palladium platinum nickel silicide (PdPt2NiSi4) (Pm), P = 4 GPa by DFT-LDA → cell volume per atom 14 Å3/atom
lead hafnium oxide (PbHfO3) (P4mm) by vdW-DF-cx → cell volume per atom 14 Å3/atom [measured: PbHfO3 (Pbam): volume 13.97 Å³/atom (diffraction)]
Fe2CoNi intermetallic (P4/mmm), P = 7.5 GPa by GGA-PBEsol → cell volume per atom 11 Å3/atom
Cd2Zn6S5Se3 (P3m1) by MACE-MPA-0 (machine-learned potential) → cell volume per atom 23 Å3/atom
lanthanum titanium aluminum oxide (La3TiAl2O9) (P4/mmm), uniaxial strain ∥ [110]: -2% by PET-OMat-S (machine-learned potential) → cell volume per atom 11 Å3/atom
rock-salt TaC (Fm-3m) by DFT-LDA → cell volume per atom 11 Å3/atom [measured: volume 11.04 Å³/atom (diffraction)]
MgSiAs2 (R-3m), +3% biaxial strain in the (0001) plane by rSCAN → cell volume per atom 19 Å3/atom
CuPt intermetallic (P4/mmm) by PET-MAD-S 1.6 (machine-learned potential) → cell volume per atom 13 Å3/atom
NbWS3Se (P3m1), ε_biax = +2% in the (0001) plane by PBE+D3(BJ) → cell volume per atom 19 Å3/atom
magnesium zinc oxide (MgZnO2) (C2/m), P = 7.5 GPa by rigid-ion Morse (force field) → cell volume per atom 9 Å3/atom
BaSrPb2O6 (Pmma), Pmma order with 67% unlike pairs by MACE-MPA-0 (machine-learned potential) → cell volume per atom 16 Å3/atom
ZnIn2S4 (Ama2) by GGA-PBEsol → cell volume per atom 23 Å3/atom [measured: ZnIn2S4 (R3m): volume 22.65 Å³/atom (diffraction)]
SiTa (I-4m2) by GGA-PBEsol → cell volume per atom 16 Å3/atom
iron cobalt oxide (Fe3Co2O5) (R-3m), uniaxial strain ∥ [0001]: -1.5% by GGA-PBEsol → cell volume per atom 9 Å3/atom
Ti2NbRu4Al intermetallic (R-3m), ε_biax = -0.8% in the (11-20) plane by GGA-PBE → cell volume per atom 15 Å3/atom
SiPd (I-4m2) by GGA-PBE → cell volume per atom 16 Å3/atom [measured: SiPd (Pnma): volume 14.65 Å³/atom (diffraction)]
TiSi3C4 (P3m1), uniaxial strain ∥ [11-20]: -3% by PET-OMAD-S (machine-learned potential) → cell volume per atom 11 Å3/atom
nickel oxide (NiO) (R-3m), uniaxial strain ∥ [11-20]: +1.5% by PET-OMat-S (machine-learned potential) → cell volume per atom 9 Å3/atom [measured: unstrained NiO (Fm-3m): volume 9.12 Å³/atom (diffraction)]
gallium indium aluminum nitride (GaInAl2N4) (P4/mmm), P = 4 GPa by GGA-PBEsol → cell volume per atom 10 Å3/atom
Tm3MnRu (P63/m) by GGA-PBE → cell volume per atom 24 Å3/atom
strontium molybdenum iron oxide (Sr4MoFe3O12) (P4/mmm), uniaxial strain ∥ [100]: +1.5% by GGA-PBEsol → cell volume per atom 12 Å3/atom
rock salt ScN by rev-vdW-DF2 → cell volume per atom 11 Å3/atom [measured: volume 11.46 Å³/atom (diffraction)]
Te2PbO6 (P21/c) by MACE-MPA-0 (machine-learned potential) (remark: doubtful: it relaxed to a cell whose proportions differ from the given one's by over 8%) → cell volume per atom 18 Å3/atom
indium gallium antimonide (InGaSb2) (P3m1) by PET-OMAD-S+D3(BJ) (machine-learned potential) → cell volume per atom 30 Å3/atom